Mg2Zn7Sn2TeO16 (C2) by DFT-HSE06 -> volume 11 Å³/atom
Na2Pb2TeSe2 (R-3m) by r²SCAN+rVV10 -> volume 29 Å³/atom
LiMoO2(AsO4) (Pna21) by r²SCAN+rVV10 -> volume 11 Å³/atom; vs observed: volume 11.39 Å³/atom (diffraction)
Ni3Al2Sb2 (R-3m) by DFT-PBEsol -> volume 16 Å³/atom
Cs2NaYBr6 (R-3m) by DFT-r2SCAN -> volume 37 Å³/atom; vs observed: Cs2NaYBr6 (Fm-3m): volume 36.12 Å³/atom (diffraction)
LiClF4 (I-4) by DFT-r2SCAN -> volume 14 Å³/atom
CsRh4GeSiAs (P4/nmm) by DFT-r2SCAN -> volume 21 Å³/atom
ScCuSn (F-43m) by DFT-r2SCAN -> volume 20 Å³/atom
Y6C5 (P-3m1) by r²SCAN+rVV10 -> volume 20 Å³/atom
Li3ScI6 (P31m) by DFT-r2SCAN -> volume 36 Å³/atom
Lu2HfN3 (P-3m1) by DFT-r2SCAN -> volume 13 Å³/atom
La2Fe14B (P4_2/mnm) by DFT-r2SCAN -> volume 14 Å³/atom
Mg2In3S6 (P1) by DFT-HSE06 -> volume 27 Å³/atom
ThPd5 (P6/mmm) by DFT-r2SCAN -> volume 18 Å³/atom
Rb2MgCl4 (I4/mmm) by r²SCAN+rVV10 -> volume 28 Å³/atom
NaCrF6 (P-1) by r²SCAN+U+rVV10 -> volume 13 Å³/atom
Hg8VMo7O32 (P2) by DFT-r2SCAN -> volume 14 Å³/atom
Mg8TiCd8Sn15P32 (P-4) by HSEsol -> volume 24 Å³/atom
V2SiO5 (P-1) by r²SCAN+U -> volume 10 Å³/atom
La5ThW2O13Cl5 (P-1) by r²SCAN+rVV10 -> volume 16 Å³/atom
Na2ZnSiTe4 (I-4) by r²SCAN+rVV10 -> volume 32 Å³/atom
MnTi2O5 (C2/c) by DFT-r2SCAN -> volume 11 Å³/atom
La2NS (Fd-3m) by DFT-r2SCAN -> volume 22 Å³/atom
CdAl4O7 (C2/c) by DFT-r2SCAN -> volume 12 Å³/atom